Calculated properties

Calculations on Fe₂₃O₃₃ (C2/m, no. 12) with r²SCAN+U yield a calculated band gap of 0.6 eV. Calculations on Ca4SiO2 (P4mm) with r2SCAN yield a volume of 19 Å³/atom. Calculations on BaSrY2S5 (C2/m) with r2SCAN yield a density of 3.87 g/cm³, an energy above competing phases of 77 meV/atom and a cohesive energy of 5.39 eV/atom. With r2SCAN, we obtain for CdGa₆GeAs₈ (P4̄2m, no. 111) a formation energy of -0.4 eV/atom. With r2SCAN, we obtain for TcAu₂Tl₅ (C2/m, no. 12) a volume of 25 Å³/atom. With r2SCAN, we obtain for ScMgCu₄ (F4̄3m, no. 216) a shear modulus of 56 GPa and a Young's modulus of 145 GPa. Calculations on rhombohedral BFO (R3c, no. 161) with DFT (r²SCAN) yield a band gap of the r2SCAN run from which G0W0 starts of 1.92 eV. With r2SCAN, we obtain for Mn₃Al(101̄3) surface (P6₃/mmc, no. 194) a work function of 4.3 eV. With PBEsol, we obtain for Fe₇Co₃Al₁₀(106) surface (P2/m, no. 10) a work function of 4.7 eV. With r2SCAN, we obtain for Zn₃Mo₂O₉ (P2₁/m, no. 11) a volume of 15 Å³/atom. Experiment gives Zn3Mo2O9 (P21/m) a volume of 14.68 Å³/atom (diffraction). With HSE06, we obtain for SrAg₂O₂ (I4₁/amd, no. 141) a calculated least direct gap of 2.67 eV and a calculated band gap with spin-orbit coupling of 2.64 eV. With r2SCAN, we obtain for YZrIrO6 (P321) a volume of 13 Å³/atom. Calculations on Mn2Ni3Si3 (P21/m) with r2SCAN yield a density of 6.39 g/cm³, an energy above competing phases of 43 meV/atom, a cohesive energy of 4.78 eV/atom and a states at Fermi level of 0.30 per eV per atom. With r²SCAN+rVV10, we obtain for TaNb₂Se₅ (Cc, no. 9) a volume of 21 Å³/atom. Calculations on Li₃Cu₃Ni₂O₈ (R3̄m, no. 166) with r²SCAN+U yield a bulk modulus of 155 GPa. Calculations on Sr₂Y₂Se₅ (C2/m, no. 12) with r2SCAN yield a formation energy of -2.3 eV/atom.